Benchmark for Nb3CrSe6 (P6322)

Lattice constant a: calculated: GGA-PBEsol 5.955 Å | measured: 5.976 Å (powder X-ray diffraction)
Lattice constant c: calculated: GGA-PBEsol 12.49 Å | measured: 12.567 Å (powder X-ray diffraction)